Calculated properties

Task: estimate the DFT-r2SCAN result for ramsdellite MnO2 in Pnma (remark: not the ground state).
Answer: magnetization M 1.00 μB per atom

Task: estimate the DFT-PBE result for Al$_{3}$NiPt in P3m1.
Answer: unit-cell parameter a 4.149 angstrom, unit cell dimension c 5.093 angstrom, volumetric mass density 7.320 g/cc, ⟨d$_{NN}$⟩ 2.491 angstrom and shortest nearest-neighbor distance 2.463 angstrom

Task: estimate the DFT-HSE06 result for SnSi$_{2}$Ge$_{3}$ in Cmc2$_{1}$.
Answer: computed bandgap energy 0.81 eV

Q: What does DFT-PBEsol give for Ga$_{2}$InAs$_{2}$Sb in P3m1 (remark: without LO-TO splitting)?
A: The highest-frequency Γ mode without LO–TO splitting is 252 cm^-1.

Task: estimate the DFT-PBEsol result for SnCs$_{2}$BrClI$_{4}$ in I4mm.
Answer: ΔE$_{f}$ -1.24 eV per atom

Q: What does DFT-r2SCAN give for AlGaInSb$_{3}$ in Pm?
A: The cell volume per atom is 31.1 Å³/atom.

Q: What does HSE06@PBE give for HfGeSi$_{4}$N$_{8}$ in Pm?
A: The computed bandgap energy is 4.13 eV.

Task: estimate the PET-OMat-S (machine-learned potential) result for a (100)-oriented BiFeI surface in Pmn2$_{1}$ (9.3 Å film).
Answer: surface formation energy 0.47 J/m2

Q: What does HSE06@PBE give for the (110) face of orthorhombic tridymite (SiO$_{2}$) in C222$_{1}$ (4.4 Å film)?
A: The computed minimum direct band gap is 7.236 eV.
Measurements on bulk SiO2 (P42/mnm) find an optical gap of 8.75 eV (single crystal, 290 K, optical absorption threshold).

Task: estimate the HSE06@PBE result for a (0001)-oriented α-quartz GeO$_{2}$ surface (9.6 Å film).
Answer: electron affinity χ 4.53 eV

Task: estimate the DFT-PBE result for a neutral vacancy on the selenium sublattice in AgCs$_{5}$Se$_{3}$ in P31m (27-atom cell).
Answer: average outward displacement of the defect's nearest neighbors -2.373 angstrom and maximum host-atom displacement Δr$_{max}$ 2.388 angstrom

Task: estimate the PET-OMAD-S (machine-learned potential) result for a tellurium dopant on an antimony site (next to 3 Al and 1 In) in AlIn$_{4}$P$_{3}$Sb$_{2}$ in Cm (1 in 6).
Answer: substitution energy -0.40 eV

Task: estimate the DFT-PBE result for GaInNAs in Pmm2 (under -2% of biaxial strain in the (100) plane (on the ordered crystal's own axes)).
Answer: electronic density of states near the Fermi level (within about 0.4 eV) 0.133 states/eV per atom

Task: estimate the DFT-r2SCAN result for a sheet of WZrS3Se.
Answer: electronic density of states near the Fermi level (within about 0.4 eV) 0.428 states/eV per atom

Q: What does PBE0@PBE give for a (010)-oriented SnS surface in Pnma (8.0 Å film)?
A: The ionisation energy is 5.83 eV.
Experimentally, SnS (Pnma) has an ionisation energy of 4.71 eV (single crystal, 300 K, XPS).

Q: What does DFT-PBEsol give for a (110)-oriented TiSi surface in Fm-3m (5.4 Å film) (remark: doubtful: it includes the strain energy of another functional's geometry)?
A: The surface formation energy is 2.18 J/m2.

Q: What does PET-OMAD-S (machine-learned potential) give for Hg$_{3}$CdTe$_{4}$ in P-43m?
A: The cell volume per atom is 34.5 Å³/atom.

Task: estimate the r²SCAN+D3(BJ) result for a 2D sheet of monoclinic GaTe (2 layers).
Answer: computed minimum direct band gap 1.247 eV
When GaTe (C2/m) is measured, the band gap is 1.67 eV (nanostructure, 4 layers, room-temperature photoluminescence peak).

Q: What does PBE0@PBE give for the (10-10) surface of Mg4PBr5 in P-62m (6.8 Å film)?
A: The computed bandgap energy is 4.17 eV.

Q: What does DFT-PBEsol give for AgAu in R-3m?
A: The electronic density of states near the Fermi level (within about 0.2 eV) is 0.273 states/eV per atom and the average band velocity magnitude at E$_{F}$ is 13.43 10⁵ m/s.

Task: estimate the DFT-PBEsol result for a (010)-oriented CoFe$_{2}$ surface in Fmmm (7.9 Å film).
Answer: workfunction 5.02 eV

Q: What does DFT-PBE give for a (10-10)-oriented delafossite RhCuO$_{2}$ surface (4.4 Å film) (remark: doubtful: it includes the strain energy of another functional's geometry)?
A: The surface formation energy is 0.91 J/m2.

Task: estimate the HSE06@PBE result for a 2D sheet of Ga$_{2}$SeS (remark: doubtful).
Answer: electron affinity χ 3.21 eV

Task: estimate the DFT-PBEsol result for a 2D sheet of GaInSe$_{2}$ in R3m (3 layers) (remark: doubtful).
Answer: ionisation energy 5.67 eV

Task: estimate the LAK result for a phosphorus dopant on a germanium site in Si$_{7}$Ge in P-43m (1 in 4).
Answer: substitution energy 0.44 eV

Task: estimate the revTPSS result for a neutral O vacancy (4-fold site) in Hf2ZrTiO8 in I-4 (24-atom cell, from the pure elements) (remark: doubtful: it includes the strain energy of another functional's geometry).
Answer: E$_{form}$ 5.47 eV

Q: What does DFT-PBE give for a (010)-oriented CoFeB surface in Ima2 (5.0 Å film)?
A: The workfunction is 3.37 eV.

Task: estimate the DFT (LDA) result for a neutral vacancy on the molybdenum sublattice in 3R-MoS$_{2}$ (under -1% of biaxial strain in the (0001) plane, 36-atom cell, Mo-rich) (remark: doubtful: it includes the strain energy of another functional's geometry).
Answer: E$_{form}$ 7.54 eV

Task: estimate the DFT-r2SCAN result for RuCo3GeSi3 in R3.
Answer: electronic density of states near the Fermi level (within about 0.4 eV) 0.396 states/eV per atom, spin polarisation in the vicinity of the Fermi level -31.58 % and largest atomic spin magnetic moment 0.703 μB

Q: What does r²SCAN+D4 give for Bi$_{8}$O$_{8}$TeSe$_{3}$ in C2/m?
A: The cell volume per atom is 18.8 Å³/atom.

Q: What does PET-OMat-S (machine-learned potential) give for Ru$_{3}$Fe in P6$_{3}$/mmc (remark: without LO-TO splitting)?
A: The highest-frequency Γ mode without LO–TO splitting is 255 cm^-1.

Task: estimate the r²SCAN+rVV10 result for Sn2PtS3Se3 in Cm.
Answer: mean layer spacing 5.901 angstrom